Computed values

With GGA-PBEsol, we obtain for MoTa₂CN₂ (Pm) a density of states within about 0.4 eV of the Fermi energy of 0.195 states/eV per atom.
With DFT-LDA, we obtain for a (010) slab of InAl$_{3}$AsBi$_{3}$ (Cm) (d$_{slab}$ = 8.9 Å) (remark: doubtful: it includes the strain energy of another functional's geometry) a surface energy of 0.5 J m-2.
Calculations on neutral In$_{P}$ in ordered In$_{0.5}$Al$_{0.5}$P (P-4m2) (32-atom cell, chemical potentials of the pure elements) with PBE+D3(BJ) (remark: doubtful: it includes the strain energy of another functional's geometry) yield an E$_{form}$ of 3.4 eV.
Calculations on a two-dimensional structure of MoSSe (Cm) (thickness of 2 layers) with r²SCAN+D3(BJ) yield a mean NN distance of 2.440 Å, a separation of the outermost nuclei along the surface normal of 9.747 Å and a mean spacing of neighbouring layers of 6.396 Å.
With rev-vdW-DF2, we obtain for a two-dimensional structure of 2H graphite (carbon) (thickness of 2 layers) a cleavage energy of 0.4 J m-2.
With GGA-PBEsol, we obtain for P substituting for O (next to 2 Ti) in tetragonal PbTiO3 (P4mm) (under +2% of biaxial strain in the (001) plane, 16.7% P) a c of 4.976 Å, an avg. dopant–NN distance (2 neighbors) of 2.367 Å and a lattice volume change on a per-atom basis of 23.34 %.
Calculations on GaAl2PSbAs (P1) with GGA-PBEsol (remark: doubtful) yield a hole effective mass (harmonic mean over directions) of 0.207 m₀.
Calculations on a (11-20) slab of GaAlO$_{3}$ (R3c) (d$_{slab}$ = 4.9 Å) with PBE+D3 (remark: doubtful: it includes the strain energy of another functional's geometry) yield a surface energy of 1.9 J m-2.
Calculations on a (110) slab of cubic stannous telluride (d$_{slab}$ = 6.8 Å) with r²SCAN yield a surface energy of 0.5 J m-2.
With GGA-PBE, we obtain for a (11-20) slab of LiInTe$_{2}$ (lithium indium ditelluride) (P3m1) (d$_{slab}$ = 6.9 Å) a calculated min. direct gap of 1.253 eV. When bulk LiInTe2 (chalcopyrite, I-42d) is measured, the band gap is 1.46 eV.
Calculations on a neutral Al vacancy in Al2S3 (R-3c) (30-atom cell) with r²SCAN0 (remark: doubtful: the moment doesn't fit the electron count, so bands are partly filled on this k-mesh) yield a calculated maximum gap around the Fermi energy of 2.825 eV, a calculated E$_{gap}$ (HOMO-LUMO) of 0.000 eV, a net magnetic moment of the simulation cell (spin only) of 2 Bohr magnetons and a highest spin moment of any atom of 0.299 Bohr magnetons. Measurements on undoped Al2S3 (P61) find a band gap of 4.1 eV.
With HSE06@PBE, we obtain for ordered Mg$_{0.5}$Zn$_{0.5}$O (Cm) a calculated min. direct gap of 3.712 eV. When Mg0.5Zn0.5O (alloy, P63mc) is measured, the band gap is 4.5 eV (film).
Calculations on a (110) slab of zinc-blende Sn$_{0.5}$Ge$_{0.5}$ (d$_{slab}$ = 4.3 Å, hydrogen termination) with PBE+D3(BJ) yield a VBM depth below vacuum of 4.9 eV.
Calculations on SnSi$_{2}$CGe$_{2}$ (Imm2) with PET-OMat-S (machine-learned potential) (remark: without LO-TO splitting) yield a highest Γ-point phonon frequency of 513 cm-1.
Calculations on Li$_{4}$ZnCd$_{3}$P$_{4}$ (P-43m) with GGA-PBE yield a hole effective mass (harmonic mean over directions) of 0.181 m₀, a polycrystalline shear modulus in the Voigt-Reuss-Hill approximation of 39.04 GPa, a Young's modulus (Voigt–Reuss–Hill average) of 95.11 GPa, a maximum zone-centre phonon frequency ω$_{max}$ of the modelled cell of 338.5 cm-1, an alloy formation enthalpy from the F-43m parent compounds LiZnP and LiCdP of 6.300 meV per atom and a Poisson's ratio (Hill) of 0.218.
Calculations on NbMoN2 (P-6m2) with GGA-PBEsol yield a density of states within about 0.4 eV of the Fermi energy of 0.401 states/eV per atom.
Calculations on TiVSi4 (Amm2) with PET-OMat-S (machine-learned potential) yield an E$_{form}$ of -0.4 eV per atom.
Calculations on Al$_{3}$Ga$_{2}$P$_{3}$As$_{2}$ (Cm) with PET-OMat-S (machine-learned potential) yield a bulk modulus of 73 GPa.
Calculations on a (11-20) slab of hexagonal-diamond germanium (P6$_{3}$/mmc) (d$_{slab}$ = 8.1 Å, hydrogen termination) with SCAN (remark: doubtful: it includes the strain energy of another functional's geometry) yield a surface energy referenced to the bulk and molecular H$_{2}$ of 0.373 J m-2.
With GGA-PBEsol, we obtain for a (110) slab of IrCo$_{2}$Ag (Pmmm) (d$_{slab}$ = 4.3 Å) a density of states within about 0.2 eV of the Fermi energy of 1.130 states/eV per atom, a spin polarisation near the Fermi level of -49.81 % and a highest spin moment of any atom of 1.941 Bohr magnetons.
With GGA-PBE, we obtain for the (010) surface of TaNbC2 (C2/m) (4.7 Å film) a workfunction of 4.1 eV.
Calculations on MgCdS$_{2}$O$_{8}$ (Amm2) with r²SCAN yield a CBM effective mass of 0.49 m₀.
Calculations on a two-dimensional structure of GaTe (gallium monotelluride) with PBE+D3 yield an electron affinity χ of 3.7 eV.
Calculations on a (010) slab of PtNiSi$_{2}$ (Pmn2$_{1}$) (d$_{slab}$ = 5.4 Å) with r²SCAN (remark: doubtful: it includes the strain energy of another functional's geometry) yield a surface energy of 1.9 J m-2.